Calculated properties

We ran r²SCAN+rVV10 on the (111) surface of SrLa2Cu2ZnTe3Se3 (Cm) and found that its surface energy is 0.58 J m-2.
When Nb3O8Tl (Pmmn) is calculated with r²SCAN, the mean atomic volume is 16.0 Å3/atom.
When Hg9Se (P-1) is calculated with r²SCAN+rVV10, the mass per unit volume is 12.36 g/cm^3, the energy of cohesion is 0.95 eV/atom and the electronic density of states at the Fermi level N(EF) is 0.29 per eV per atom.
When a (100) slab of As3Hf3K2P4Pd9 (P21/m) is calculated with r²SCAN+rVV10, the work function Φ is 3.85 eV.
We ran HSE on Ca7LaW7SbO32 (P-4) and found that its theoretical band gap Eg is 5.23 eV.
When B2 AlCo (double counting: fixed, kelvin: 600, wavelength: 633) is calculated with r²SCAN+DMFT at 600 K with a fixed double counting, paramagnetic, from the conductivity under 0.5 eV, the plasma energy from the DMFT conductivity integrated up to 0.5 eV is 4.04 eV.
When a (40-3) slab of Be3CdSe4 (P21) is calculated with r²SCAN+rVV10, the IP is 6.24 eV.
We ran r²SCAN+rVV10 on CuScS2 (P3m1) and found that its formation energy is -1.50 eV/atom.
We ran r²SCAN+rVV10 on In20IrSb19 (I-4) and found that its magnetization M is 0.00 μB per atom.
When a (001) slab of Ir2Mg2Ta (I4/mmm) (sites: 2) is calculated with the study of adsorption in the RPA (on RPBE's orbitals and structures), the ΔE_RPA(top − best non-top site) for CO is -0.27 eV.
We ran r²SCAN on a (100) slab of CoLuO3 perovskite (Pnma) (no spin) and found that its surface energy is 1.92 J m-2.
When Cu4Nb5Rb11Te20 (P1) is calculated with r²SCAN+rVV10, the modulus of rigidity (G) is 6 GPa and the modulus of elasticity in tension is 17 GPa.
When BiC2GaZr3 (P3m1) is calculated with r²SCAN, the magnetization M is 0.00 μB per atom.
When C7Ir2PtW8 (P-6m2) is calculated with r²SCAN, the formation energy is -0.15 eV/atom.
When La5Ni2PtGa2Si3BrF (R3m) is calculated with r²SCAN+rVV10, the formation energy is -1.30 eV/atom.
We ran r²SCAN on V_C[0] in C7Re2W5 (P-6m2) and found that its change in net magnetic moment per vacancy is 0.00 Bohr magnetons.
We ran r²SCAN on MgO6Ta2 (P42/mnm) and found that its mass per unit volume is 7.82 g/cm^3, its E_hull (compound itself excluded from the hull) is -43 meV/atom and its energy of cohesion is 6.96 eV/atom.
When a (100) slab of Ni5PtZn2 (I4/mmm) is calculated with r²SCAN+rVV10, the work function Φ is 4.60 eV.
We ran r²SCAN on Rh2(SO4)3 (R-3) and found that its magnetization M is 0.00 μB per atom.
When a (010) slab of jeppeite (K2O13Ti6) is calculated with r²SCAN, the surface energy is 0.83 J m-2.
When La2ReC (P4/mbm) is calculated with r²SCAN, the mean atomic volume is 27.0 Å3/atom.
We ran r²SCAN+U on F4H10Ni12O16Zn (C2/m) and found that its modulus of rigidity (G) is 47 GPa and its modulus of elasticity in tension is 122 GPa.
When CsHf4S24Sc10 (P2/m) is calculated with r²SCAN+rVV10, the mass per unit volume is 3.42 g/cm^3, the E_hull (compound itself excluded from the hull) is 48 meV/atom, the energy of cohesion is 5.69 eV/atom and the electronic density of states at the Fermi level N(EF) is 0.26 per eV per atom.
We ran r²SCAN+rVV10 on AsBe5CsHf6Te6 (P-62m) and found that its magnetization M is 0.00 μB per atom.
When CoSe6Ta3 (P6322) is calculated with r²SCAN, the largest atom-resolved magnetic moment is 2.10 Bohr magnetons, the saturation magnetisation μ_0M_s is 0.00 T, the absolute spin polarisation at the Fermi level is 0.00 % and the FM stabilisation energy against the most favourable competing order is -10 meV per magnetic atom.
We ran an optimally tuned hybrid (PBE-based, with a spin-orbit correction) on MoSSe (P3m1) and found that its offset of the lowest direct gap above the band gap, calculated with the optimally tuned hybrid is 0.51 eV.
We ran a hybrid's calculation of manganese's light (HSE06 ΔSCF on r²SCAN+U's structure, scaled to measurement) on AlCa2MgS8ScSi (P21/m) (ion: Mn2+, site: Ca) and found that its emission energy Eem of Mn²⁺ is 2.03 eV.
When the (331) surface of zinc-blende CdSe (F-43m) is calculated with r²SCAN+rVV10 (remark: may be polar), the surface energy is 0.64 J m-2.
When a (10-10) slab of Bi18In5OZr30 (P-31m) is calculated with r²SCAN, the surface energy is 1.04 J m-2.
We ran r²SCAN+rVV10 on Mn4(OH)9F7·H2O (P1) and found that its bulk modulus B0 is 51 GPa.
When bayerite Al(OH)3 (P21/c) is calculated with r²SCAN+D4, the bulk modulus B0 is 62 GPa. In experiments on Al(OH)3 (phase not stated), the bulk modulus is 49 GPa.
When Ti20V3O48 (Cm) is calculated with r²SCAN+U, the formation energy is -3.09 eV/atom.